Computed values

compound & space group & system & lab value & method & remark & magnetic moment [μB/atom] \\
\hline
Mn₂CoIn & P4mm & - & Mn2CoIn (F-43m): saturation moment per atom 0.475 μB (polycrystal, 5 K, SQUID) & DFT-LDA & - & 1.84 \\
W₂MnRu & Fm-3m & - & - & HSE12 & doubtful: the cell isn't fully relaxed & 0.79 \\
ScPtCo₄ & F-43m & - & - & r2SCAN-L & - & 1.08 \\
Au₃Co₂NiO₆ & C2/m & - & - & HISS & not the ground state & 0.08 \\
NaFeO₃ & R-3 & - & - & BEEF-vdW & - & 0.00 \\
CrFe₅Ir₂N₂ & I4/mmm & - & - & DFT (r2SCAN) & doubtful: two programs disagree under PBEsol & 1.27 \\
Cu₂MnSiSe₄ & I-42m & - & - & LC-ωPBE & - & 0.62 \\
Cs₃RbNi₂O₄ & Amm2 & - & - & PBEsol+U & - & 0.40 \\
Mn₂InSn & P4/mmm & - & - & DFT (PBEsol) & not the ground state & 1.47 \\
ScTiMn₄ & F-43m & -1% (111) biaxial strain & - & WC & - & 0.25 \\
Heusler Co2MnGa & Fm-3m & +3% uniaxial strain along [111] & unstrained Co2MnGa (L21 full Heusler (Cu2MnAl type), Fm-3m): saturation moment per atom 1.012 μB (magnetometry) & MS-PBEl & - & 1.04 \\
Hf2TiMnAl3 & P6mm & +2% uniaxial strain along [11-20] & - & SCAN+rVV10 & doubtful & 0.30 \\
VZn₃ & Fm-3m & - & - & DFT (r2SCAN) & - & 0.60 \\
VPSe & Immm & - & - & DFT (PBEsol) & - & 0.09 \\
Y3Fe2Zn & P4/mmm & - & - & PBEsol+SOC & - & 0.59 \\
TiNb₂Co & Imm2 & - & - & DFT (PBEsol) & - & 0.12 \\